Calculated properties

| Compound | Space group | System | observed | Theory | Remark | Result |
|---|---|---|---|---|---|---|
| orthorhombic SrWO4 (110) | Cmc2_1 | 11.2 Å thin film | - | HISS | doubtful: the cells may differ in a second way, such as a distortion that only some of them made, so their differences needn't come from the stated change | computed lowest direct band-gap energy E_dir 5.457 eV |
| trigonal RbScGeCl6 | P312 | - | - | hybrid DFT (HSE06) | - | computed lowest direct band-gap energy E_dir 4.423 eV |
| AsSBr | P21/m | sheet, 1 layer | - | TASK | - | computed lowest direct band-gap energy E_dir 2.248 eV |
| orange HgI2 | I4_1/amd | nanosheet, layer number N = 1 | bulk HgI2 (P42/nmc): band gap = 2.13 eV | HISS | - | computed lowest direct band-gap energy E_dir 3.296 eV; hole conductivity effective mass (directional harmonic mean) 0.678 m_0 |
| tetragonal ordered In0.2Ga0.8As0.4Sb0.6 (100) | I-4m2 | 8.5 Å thin film | - | HISS | - | computed lowest direct band-gap energy E_dir 1.107 eV |
| MgSi2O5 | Cmcm | - | - | DFT (r2SCAN) | - | computed lowest direct band-gap energy E_dir 5.715 eV |
| rhombohedral MoSSe | R3m | nanosheet, 4-layer-thick film | - | HSE06+D3 | - | computed lowest direct band-gap energy E_dir 2.018 eV; hole conductivity effective mass (directional harmonic mean) 0.845 m_0 |
| CsNaPo | P4/nmm | (100) surface, 5.4 Å film | - | TASK | doubtful: the result may have an error that comes from the set-up or the analysis | computed lowest direct band-gap energy E_dir 2.700 eV |
| hexagonal MgO (11-20) | P6_3mc | 8.1 Å thin film | bulk MgO (rock-salt, Fm-3m): band gap = 7.8 eV (approximate) | DFT (r2SCAN) | - | computed lowest direct band-gap energy E_dir 3.556 eV |
| monoclinic ordered Hg0.5Zn0.5Se (010) | Cm | 10.3 Å thin film | - | DFT (PBEsol) | - | computed lowest direct band-gap energy E_dir 0.878 eV |
| B4CO4 | - | (110) film, about 12 Å thick (on the ordered crystal's own axes) | - | MVS | - | computed lowest direct band-gap energy E_dir 5.691 eV |
| orthorhombic ordered Cs0.5K0.5C | Pnma | - | - | r²SCAN+SOC | - | computed lowest direct band-gap energy E_dir 3.921 eV |
| rhombohedral Cu2SnCl6 | R-3 | nanosheet, 2-layer-thick film | - | r²SCAN+D3(BJ) | - | computed lowest direct band-gap energy E_dir 0.975 eV |
| monoclinic ZnSnAsSb | Cc | - | - | DFT (r2SCAN) | doubtful: the gap is so narrow that the bands may be crossed or inverted | computed lowest direct band-gap energy E_dir 0.127 eV |
| orthorhombic AgInSe2 (100) | - | 7.3 Å thin film | bulk AgInSe2 (chalcopyrite, I-42d): band gap = 1.24 eV (300 K) | HISS | - | computed lowest direct band-gap energy E_dir 2.278 eV |
| MgZnSi2O6 | C2/c | - | - | HSE12 | - | computed lowest direct band-gap energy E_dir 6.735 eV |